| compound | symmetry | case | experimental value | functional | result |
|---|---|---|---|---|---|
| ordered NbSn1.5Ge0.5 | No. 43 | -1.2% [001] uniaxial strain | - | r²SCAN | lattice parameter along the a axis 5.683 Å; b 18.52 Å; unit-cell edge length c 9.726 Å; density 7.976 g/cc; mean nearest-neighbour (NN) spacing 2.814 Å; smallest first-neighbour distance of germanium 2.741 Å |
| NaAc2OsSe6 | No. 225 | - | - | r²SCAN | lattice parameter along the a axis 10.07 Å; density 7.415 g/cc; mean nearest-neighbour (NN) spacing 2.680 Å |
| MgSc2Fe | No. 123 | (001)-plane biaxial strain: -1% | - | r²SCAN | lattice parameter along the a axis 3.121 Å; unit-cell edge length c 7.838 Å; density 3.700 g/cc; mean nearest-neighbour (NN) spacing 2.776 Å; smallest first-neighbour distance of scandium 2.660 Å; maximum first-shell bond length around scandium 3.285 Å |
| YRu3Si2 | No. 191 | - | - | r²SCAN | lattice parameter along the a axis 5.545 Å; unit-cell edge length c 3.598 Å; density 7.770 g/cc; mean nearest-neighbour (NN) spacing 2.540 Å; smallest first-neighbour distance of silicon 2.408 Å; maximum first-shell bond length around silicon 2.408 Å |
| Ru2Co3Si10 | R-3m | at 5 GPa | - | r²SCAN | lattice parameter along the a axis 3.729 Å; unit-cell edge length c 48.94 Å; density 5.576 g/cc; mean nearest-neighbour (NN) spacing 2.307 Å; smallest first-neighbour distance of cobalt 2.228 Å; maximum first-shell bond length around cobalt 2.300 Å |
| W4NiGaS8 | F-43m | - | - | r²SCAN | lattice parameter along the a axis 9.887 Å; density 7.699 g/cc; mean nearest-neighbour (NN) spacing 2.229 Å |
| CClN | No. 59 | at 4.5 GPa | CClN (Pmmn): a = 3.977, b = 5.684, c = 5.74 Å (diffraction, on the paper's own axes) | HSE06+D3 | lattice parameter along the a axis 3.445 Å; b 5.105 Å; unit-cell edge length c 5.454 Å; density 2.129 g/cc; mean nearest-neighbour (NN) spacing 1.302 Å; smallest first-neighbour distance of nitrogen 1.155 Å |
| AlHf2NbO8 | No. 119 | - | - | HSE06 | lattice parameter along the a axis 6.701 Å; unit-cell edge length c 6.376 Å; density 7.016 g/cc; mean nearest-neighbour (NN) spacing 1.837 Å; smallest first-neighbour distance of oxygen 1.765 Å; maximum first-shell bond length around oxygen 1.810 Å |
| ordered Sn0.25Ge0.75O2 | No. 12 | +2% [100] uniaxial strain | - | r²SCAN | lattice parameter along the a axis 9.135 Å; b 5.921 Å; unit-cell edge length c 4.471 Å; density 6.381 g/cc; mean nearest-neighbour (NN) spacing 1.903 Å; smallest first-neighbour distance of germanium 1.877 Å |
| Rh2CoAl3 | No. 123 | - | - | PBEsol | lattice parameter along the a axis 2.933 Å; unit-cell edge length c 8.743 Å; density 7.631 g/cc; mean nearest-neighbour (NN) spacing 2.518 Å |
| PtNi3Al4 | Im-3m | - | - | r²SCAN | lattice parameter along the a axis 5.851 Å; density 7.945 g/cc; mean nearest-neighbour (NN) spacing 2.533 Å |
| CsGaTe2 | No. 40 | - | - | HSE06 | lattice parameter along the a axis 6.848 Å; b 14.05 Å; unit-cell edge length c 8.042 Å; density 3.929 g/cc; mean nearest-neighbour (NN) spacing 2.947 Å |
| Ga3Al5P7As | No. 160 | (0001)-plane biaxial strain: -1.5% | - | HSE06 | lattice parameter along the a axis 3.823 Å; unit-cell edge length c 76.63 Å; density 3.266 g/cc; mean nearest-neighbour (NN) spacing 2.353 Å; smallest first-neighbour distance of gallium 2.350 Å; maximum first-shell bond length around gallium 2.365 Å |
| CsTiSe2 | No. 15 | (100)-plane biaxial strain: -2% | - | HSE06 | lattice parameter along the a axis 8.050 Å; b 12.78 Å; unit-cell edge length c 5.964 Å; density 3.944 g/cc; mean nearest-neighbour (NN) spacing 2.778 Å; smallest first-neighbour distance of cesium 3.773 Å |
| Co3NiCu2 | No. 99 | (001)-plane biaxial strain: +1% | - | PBEsol | lattice parameter along the a axis 2.483 Å; unit-cell edge length c 10.48 Å; density 9.313 g/cc; mean nearest-neighbour (NN) spacing 2.436 Å; smallest first-neighbour distance of copper 2.483 Å; maximum first-shell bond length around copper 2.530 Å |
| RbAuF6 | No. 148 | (0001)-plane biaxial strain: +1% | unstrained RbAuF6 (R-3): a = 7.638 Å (powder X-ray diffraction) | HSE06 | lattice parameter along the a axis 7.880 Å; unit-cell edge length c 7.712 Å; density 4.762 g/cc; smallest first-neighbour distance of rubidium 3.073 Å; maximum first-shell bond length around rubidium 3.124 Å |